Computed values

Calculations on SbOBr2I (C2/m) with rev-vdW-DF2 yield a formation energy per atom of -0.72 eV per atom.
Calculations on gold zinc germanide (Au4Zn4Ge) (I4/mmm) with r2SCAN+SOC yield a density of states N(E) averaged over approximately E_F ± 0.2 eV of 0.278 states/eV per atom.
With HSE06, we obtain for molybdenum palladium sulfide (MoPdS4) (P21/c) (remark: without LO-TO splitting) a highest phonon wavenumber at q = 0 (without LO–TO splitting) of 418 1/cm.
Calculations on Mg3La3RuPd2 intermetallic (P-62m) with PBEsol yield a density of states N(E) averaged over approximately E_F ± 0.2 eV of 0.711 states/eV per atom.
Calculations on TaCd (Cmme) with LDA yield a lowest zone-centre optic mode frequency (negative when imaginary) of 35.36 1/cm.
Calculations on Hf2Ti2Cr3N7 (R3m) with r²SCAN (remark: doubtful) yield a density of states N(E) averaged over approximately E_F ± 0.4 eV of 0.274 states/eV per atom, a spin polarization ratio near the Fermi energy of -33.70 % and a maximum atom-resolved spin moment of 2.461 μB.
With MACE-MPA-0 (machine-learned potential), we obtain for Ta3Mo5 (R32) an elastic stiffness c44 of 79.98 GPa, a Poisson's ratio (Hill) of 0.376, a polycrystalline longitudinal sound velocity of 4.457 km/s, a transverse acoustic velocity v_T in polycrystalline form of 1.984 km/s and a Debye temperature Θ_D from the average sound velocity of 260.6 K.
Calculations on Pb7SnS6Se2 (P2/m) (ε_biax = +1.5% in the (100) plane) with HSE06 yield a cell length a of 7.263 Å, a lattice constant b of 4.305 Å, a unit-cell edge length c of 14.29 Å, a ρ of 7.236 g/cm3, a mean nearest-neighbor separation of 2.983 Å and a shortest Pb–X distance (X in the first shell) of 2.959 Å.
Calculations on MnGe2O5 (P-1) with TASK (remark: not the ground state) yield a maximum atom-resolved spin moment of 4.648 μB.
Calculations on Ru3Ni3Ge2Si2 (Cm) (ε_biax = +1% in the (010) plane) with PBEsol yield a mean atomic volume of 13.7 A^3/atom.
With PET-MAD-S 1.6+D3(BJ) (machine-learned potential), we obtain for Na3TeF (Pm-3m) (ε_biax = +1% in the (001) plane) a strain energy per atom of 1.108 meV per atom and a ⟨σ_∥⟩ (tension positive) of 0.922 GPa.
Calculations on ψ-Au3In2 with r²SCAN yield a cell length a of 4.621 Å, a unit-cell edge length c of 5.738 Å, a ρ of 12.84 g/cm3, a mean nearest-neighbor separation of 2.793 Å, a shortest Au–X distance (X in the first shell) of 2.770 Å and a distance from Au to its farthest first-shell neighbor of 2.954 Å. In the lab, it shows a = 4.537, c = 5.659 Å (X-ray diffraction).